Calculated properties

PET-MAD-S 1.6 (machine-learned potential) predicts that MgZrIn6 in P4/mmm has an E_form of -0.18 eV/atom. rVV10 gives SnBi4S7 in P-3m1 (+2.4% uniaxial strain along [11-20], other dimensions held) a min. optical phonon freq. at Γ (imag. as negative) of 13.43 cm-1. SevenNet-0 (machine-learned potential) gives B₂S₃ in No. 36 (+0.5% uniaxial deformation along [100]) a cell volume per atom of 15.5 A^3/atom. In experiments on unstrained B2S3 (P21/c), the volume is 20.04 Å³/atom (diffraction). WC gives GaBN₂ in No. 115 (remark: doubtful: it includes the strain energy of another functional's geometry) a mixing energy relative to BN and GaN in the F4̄3m structure of 334.3 meV atom⁻¹. MACE-MPA-0 (machine-learned potential) gives Ba₂Ag₂SnAs in No. 187 an E_form of -0.62 eV/atom. r2SCAN predicts that Zn₃CdGa₂P₂N₈ in No. 1 has an E_form of -0.50 eV/atom. GW (G0W0@HSE06) gives MgZn₄Se₄Te in No. 44 a calculated minimum direct band gap of 2.682 eV. r2SCAN predicts that ScInAl₂N₄ in No. 115 (+1.2% isotropic strain within the (100) plane) has a min. optical phonon freq. at Γ (imag. as negative) of 119.1 cm-1, an average κL at 300 K of 62.89 W/m·K, a lattice thermal conductivity κ⊥ (normal to c) at 300 K of 81.20 W/m·K, a c-axis κ_lat at 300 K of 26.27 W/m·K and a Tr(κL)/3 at 300 K with zero isotopic mass variance of 63.11 W/m·K. PET-OMAD-S (machine-learned potential) predicts that RuCuAl₆ in No. 65 has a polycrystalline shear modulus in the Voigt-Reuss-Hill approximation of 31.36 GPa, a Hill-averaged Young's modulus of 85.14 GPa, a Poisson's ratio νH in the Hill approximation of 0.357, an isotropic aggregate VP of 5.546 km/s, a polycrystalline transverse sound velocity of 2.614 km/s and an elastic-constant Debye temperature TD of 357.0 K. PBEsol gives Ti₃IrRh₂ in No. 123 (remark: without LO-TO splitting) a highest optical phonon frequency at Γ of 283 cm-1. r2SCAN+rVV10 gives Hf8CoRhZn2 in I4/mmm an average DOS within approximately ±0.4 eV of the Fermi level of 0.579 states/eV per atom, a spin polarisation in the vicinity of the Fermi level of -6.34 % and a largest atomic spin magnetic moment of 1.441 μ_B. DD-r2SCANH predicts that MnTe in I-4m2 has a magnetic moment per atom of 0.00 μB per atom. HSE06 predicts that TiMoSiC3 in P3m1 has an E_form of 0.06 eV/atom. vdW-DF-cx gives CsYHgSe₃ in No. 63 a calculated minimum direct band gap of 1.403 eV. When it is measured, the band gap is 2.54 eV (single crystal, (001) face, single-crystal optical absorption). PBEsol predicts that Mg₃Zn₂Te₅ in No. 119 (remark: without LO-TO splitting) has a highest optical phonon frequency at Γ of 294 cm-1. HSE06 gives Sr₂CN₂F₂ in No. 164 an E_form of -2.25 eV/atom. PBEsol predicts that SrGeNb2O8 in C2/m (-2% biaxial strain in the (001) plane) has a cell volume per atom of 14.6 A^3/atom. M11 predicts that MgZnO₂ in No. 59 has a calculated bandgap of 10.76 eV. Experiment gives Mg0.5Zn0.5O (alloy) a band gap of 4.5 eV (film, metastable solid solution). r2SCAN gives ZrPS in P4/nmm a cell volume per atom of 17.0 A^3/atom. LDA predicts that TiRu₇ in No. 42 has an average DOS within approximately ±0.2 eV of the Fermi level of 0.915 states/eV per atom. LAK predicts that alpha-TiPt has a cell volume per atom of 15.8 A^3/atom. Experiment gives TiPt (Pm-3m) a volume of 16.26 Å³/atom (diffraction). PET-OMat-S (machine-learned potential) predicts that Sr₂Ni₂Ru₂Si₃Ge in No. 5 (+0.75% isotropic strain within the (001) plane) has a cell volume per atom of 18.1 A^3/atom. vdW-DF-cx predicts that Zr₆WPt in No. 139 (-2.4% [110] uniaxial strain, lateral dimensions fixed) has an average DOS within approximately ±0.2 eV of the Fermi level of 1.100 states/eV per atom. EAM (force field) gives Ta₃Mo₃Pt₂ in No. 155 (remark: without LO-TO splitting) a highest optical phonon frequency at Γ of 288 cm-1.